Simulation summary

Y2Si3 (Imm2) was studied in HISS+SOC, where its theoretical band gap equals 0.00 eV.

Sn2Ru (I4/mcm) was studied in PBEsol, where its phonon-limited resistivity at 300 K equals 33.1 μΩ cm.

Zr2CO (R-3m) (6 GPa) was studied in MS0, where its density of states within about 0.2 eV of the Fermi level equals 0.269 states/eV per atom and its mean Fermi velocity equals 6.899 10⁵ m/s.

germania (GeO2) (C2) was studied in r2SCAN+D3(BJ)-ATM, where its mean electronic relative permittivity equals 2.606 and its long-wavelength refractive index (mean over directions) equals 1.614. When GeO2 (P42/mnm) is measured, the electronic permittivity is 4.1 (in the basal plane). When GeO2 (amorphous) is measured, the refractive index is 1.603 (at 656 nm).

Within rVV10, ZnPbSe2 (Cm) is found to have a volume of 29.7 Å³ per atom.

Within HISS, AuTa (P4/mmm) is found to have a density of states within about 0.2 eV of the Fermi level of 0.471 states/eV per atom and a mean Fermi velocity of 8.151 10⁵ m/s.

Ca2AgGaTe4 (I-42m) was studied in r²SCAN (remark: without LO-TO splitting), where its highest zone-center phonon equals 208 cm⁻¹.

Zn3LiZr4 (P4/mmm) was studied in PET-OMat-S (machine-learned potential), where its bulk modulus equals 85 GPa.

AuRhCa2N (P4/mmm) was studied in PBEsol, where its phonon-limited resistivity at 300 K equals 7.4 μΩ cm.

Within PBEsol, aluminum monoxycarbide (Al2CO) (R-3m) (remark: doubtful) is found to have a static dielectric constant of 15.1.

Sr2ZnSe2F2 (P-4m2) (on the lattice of Sr2ZnTe2F2) was studied in PBEsol, where its lowest optical phonon at the zone centre (negative if imaginary) equals 45.38 cm⁻¹.

ruthenium(IV) oxide (RuO2) (Pa-3) was studied in PBEsol, where its density of states within about 0.4 eV of the Fermi level equals 0.541 states/eV per atom.

SnGe3O6 (R3) (at 1.5 GPa) was studied in HSE06+BSE, where its binding energy of the lowest direct exciton equals 0.462 eV, its energy of the lowest bright exciton equals 3.785 eV and its refractive index at 589 nm with excitons equals 2.309.

RhRuZrSc (P4mm) was studied in HSE12 (remark: doubtful), where its density of states within about 0.2 eV of the Fermi level equals 0.213 states/eV per atom and its mean Fermi velocity equals 3.562 10⁵ m/s.

PtRhFeV (Pmmm) (uniaxial strain ∥ [001]: +0.5%) was studied in optB88-vdW (remark: doubtful), where its magnetic moment equals 0.43 μB per atom.

Within DD-PBE0, wurtzite boron phosphide is found to have a theoretical smallest direct gap of 3.457 eV. Experiment gives BP (F-43m) a smallest direct gap of 4.25 eV (film, photo- and electroreflectance).

ordered Sc0.875Al0.125N (Cmmm) was studied in r²SCAN, where its volume equals 11.0 Å³ per atom.

Within MS-PBEl, ordered HgSe0.2Te0.8 (R3m) (remark: doubtful: it includes the strain energy of another functional's geometry) is found to have a formation energy of -0.21 eV per atom.

InHg2AgTe3Se (Cm) was studied in LAK (remark: doubtful: it includes the strain energy of another functional's geometry), where its formation energy equals -0.24 eV per atom.

Within PBEsol, SrSb3 (C2/m) is found to have a density of states within about 0.4 eV of the Fermi level of 0.241 states/eV per atom.

Within r²SCAN, AgZr2Lu2 (I4/mmm) is found to have a lowest optical phonon at the zone centre (negative if imaginary) of 58.66 cm⁻¹.

Within r2SCAN+rVV10, BaSrNi4 (Immm) is found to have a volume of 20.3 Å³ per atom.

Mg2CdHgZn2Te6 (P2) (+2.4% biaxial strain in the (001) plane, other dimensions held) was studied in PBEsol, where its energy relative to the unstrained cell equals 10.95 meV/atom and its mean in-plane stress, positive in tension equals 2.442 GPa.

Within HSE06, CoPdO2 delafossite (uniaxial strain ∥ [0001]: +0.5%) is found to have a volume of 10.2 Å³ per atom.

Ag3Mg2BiO6 (C2/m) was studied in r²SCAN, where its density equals 6.923 g/cm³, its mean distance to the nearest neighbour equals 2.088 Å, its lattice constant a equals 5.468 Å, its lattice constant b equals 9.468 Å, its lattice constant c equals 6.533 Å and its β of the conventional cell equals 106.2 °.

Within HSE06, InCu2Au2 (C2/m) is found to have a theoretical band gap of 0.00 eV.

Within DD-RSH-CAM, SnY2MgO6 (R-3) is found to have a theoretical band gap of 7.17 eV.

Ga5IrY (P4/mmm) was studied in PBEsol, where its volume equals 17.8 Å³ per atom.

Zn2CdO3 (P31m) (in the MgZn2O3 lattice) was studied in CAM-B3LYP, where its theoretical smallest direct gap equals 4.960 eV.

lithium hexafluorotitanate (Li2TiF6) (P-31m) (strained +1.12% in shear between [0001] and [1-100]) was studied in r²SCAN, where its mean distance to the nearest neighbour equals 1.904 Å, its shortest distance from Li to its first shell of neighbours equals 1.993 Å and its longest distance from Li to its first shell of neighbours equals 2.025 Å.

MgNaP (R-3m) was studied in r²SCAN, where its mean lattice thermal conductivity at 300 K equals 6.678 W/(m K), its lattice thermal conductivity across the c axis at 300 K equals 7.623 W/(m K), its lattice thermal conductivity along the c axis at 300 K equals 4.788 W/(m K) and its mean lattice thermal conductivity at 300 K with a single isotope of each element equals 6.738 W/(m K).

SrAs2Se4 (P1) was studied in PET-OMAD-S (machine-learned potential), where its formation energy equals -0.60 eV per atom.